- InGa2P3 (P63mc): DFT (LDA) enthalpy of formation -0.3 eV/atom
- cubic Mn6Mg4O13 (I-43m): PBE+U max. atomic spin moment ms 3.930 Bohr magnetons
- Cd8S4Se3Te (P3m1): DFT-PBEsol (remark: doubtful: it includes the strain energy of another functional's geometry) enthalpy of formation -0.5 eV/atom
- trigonal Sn2Si6C7Ge (P3m1), (0001)-plane biaxial strain: -1%: PET-MAD-S 1.6 (machine-learned potential) E(ε) − E(0) 2.996 meV atom⁻¹, mean in-plane normal stress in the tension-positive convention -3.769 GPa
- trigonal NbTa2N3 (P3), -2.4% uniaxial deformation along [11-20], cell otherwise fixed: DFT-r2SCAN (remark: doubtful: the average over energy may be far from the value at the Fermi level itself, and can even change the other way) density of states within about 0.4 eV of the Fermi energy 0.107 states/eV per atom
- Pb3CaI8, sheet, biaxial strain ε∥ = +0.75%: r2SCAN+rVV10 electron affinity χ 3.5 eV
- WMoO6 (P21), +2.4% biaxial strain in the (001) plane, other dimensions held: DFT-PBEsol average nearest-neighbor distance 1.775 Å, min. O–1NN distance 1.728 Å, maximum distance from O to its first-shell neighbors 2.017 Å
- hexagonal NbNaO2 (P63/mmc): PET-OMAD-S (machine-learned potential) bulk modulus B 148 GPa
- alpha-Ti (P63/mmc), (0001)-plane biaxial strain: +0.5%: MEAM (force field) E(ε) − E(0) 0.515 meV atom⁻¹, mean in-plane normal stress in the tension-positive convention 0.927 GPa
- tetragonal PbMg2SbBr3 (P4/mmm): PET-OMat-S (machine-learned potential) bulk modulus B 31 GPa
- Ag2AlGaTe4 (I-4): DFT-PBE shear modulus (VRH average) 16.71 GPa, polycrystalline Young's modulus (Hill) 44.20 GPa, C11 56.80 GPa, C12 33.99 GPa, C13 34.67 GPa
- orthorhombic ordered HgSnS0.5Te1.5 (Pmmm): DFT-PBE enthalpy of formation -0.2 eV/atom
- tetragonal ordered Ge0.5Si0.5O2 (I-4), +2% axial strain in the [001] direction: DFT (LDA) theoretical smallest direct gap 4.674 eV
- tetragonal MgBaAsF (P4/nmm): DFT-PBEsol enthalpy of formation -2.1 eV/atom
- monoclinic SnMg5O6 (Cm): DFT-PBEsol mean distance d_avg of the 5 nearest atoms from the Sn site 2.415 Å
- AlB2-type CrB2 (P6/mmm): DFT-PBE density of states within about 0.2 eV of the Fermi energy 0.730 states/eV per atom, average electron speed at the Fermi level 2.993 10⁵ m/s, spin polarization near EF 42.58 %, max. atomic spin moment ms 1.133 Bohr magnetons, free-carrier plasma energy averaged over all directions 5.631 eV, Drude plasma frequency for light polarized in the basal plane 5.254 eV [expt.: ordered moment 0.5 μB (hexagonal C32 (AlB2-type), single crystal, for Cr, neutron scattering)]
- orthorhombic AlLa3O6 (Amm2): DFT-r2SCAN theoretical smallest direct gap 3.526 eV
- WMoS4 (R3m), +3% biaxial strain in the (0001) plane, other dimensions held: DFT (LDA) me* 0.59 m0
- rhombohedral Au3FeZr2 (R-3m): EAM (force field) V/N 18 Å3/atom
- cubic CoHfSi (F-43m): DFT-PBEsol density of states within about 0.2 eV of the Fermi energy 1.451 states/eV per atom, average electron speed at the Fermi level 1.712 10⁵ m/s, spin polarization near EF -24.13 %, max. atomic spin moment ms 0.414 Bohr magnetons
- monoclinic SrCsCl3 (Cm): DFT-PBEsol me* 0.41 m0
- cubic fluorite SnO2: DFT (LDA) bulk modulus B 226 GPa [expt.: SnO2 (P42/mnm): bulk modulus 203 GPa (polycrystal, 293 K, adiabatic)]
- tetragonal ordered W0.875Mo0.125 (P-4m2), -1.6% axial strain in the [001] direction: DFT-PBE lattice constant a 5.101 Å, cell length c 4.984 Å, crystallographic density Dx 17.70 g/cm^3, average nearest-neighbor distance 2.597 Å, min. W–1NN distance 2.492 Å, maximum distance from W to its first-shell neighbors 3.114 Å
- BiSb3Se6, sheet: PW91 electron affinity χ 4.9 eV
- monoclinic Al3BN4 (Cm): DFT-PBE V/N 9 Å3/atom
- trigonal Zn4CdMgO6 (P3m1): DFT-PBEsol hole effective mass (harmonic mean over directions) 0.614 m0
- tetragonal AlPbAsSe (P4/mmm): DFT (LDA) density of states within about 0.2 eV of the Fermi energy 0.242 states/eV per atom, average electron speed at the Fermi level 9.741 10⁵ m/s
- orthorhombic ScLaO3: DFT-HSE06 theoretical electronic band gap 5.8 eV [expt.: band gap 6.0 eV (onset of optical conductivity)]
- orthorhombic AlGaNAs (Pmm2): DFT-r2SCAN enthalpy of formation -0.5 eV/atom
- TaRu3 (Pm-3m): DFT-PBEsol bulk modulus B 307 GPa
- Ni3Ag3Sn2 (Pm): DFT-r2SCAN density of states within about 0.2 eV of the Fermi energy 0.453 states/eV per atom
- PtSeTe (P3m1), -1.2% uniaxial strain along [11-20]: DFT-PBE density of states within about 0.2 eV of the Fermi energy 0.305 states/eV per atom, E(ε) − E(0) 1.127 meV atom⁻¹, uniaxial stress σ (positive in tension) -1.231 GPa